Calculated properties

AlN in F-43m | GGA-PBEsol | atomic volume: 10.5 Å3/atom; vs lab value: AlN (P63mc): volume 10.43 Å³/atom (diffraction)